r2SCAN+D3(BJ) run on monoclinic C18H10Cl2N2O4 [P21/c, monoclinic], at a pressure of 3 GPa finished: volume = 8.8 Å³/atom; vs measured: C18H10Cl2N2O4 (P21/c) at ambient pressure: volume = 10.73 Å³/atom (300 K, diffraction)
HSE06 run on Ba5Bi2OSe [P4/mmm] finished: density = 5.838 g/cm³, mean distance to the nearest neighbour = 3.138 Å, lattice constant a = 5.199 Å, lattice constant c = 12.62 Å, mean distance from the Se site to its 6 nearest neighbours = 3.498 Å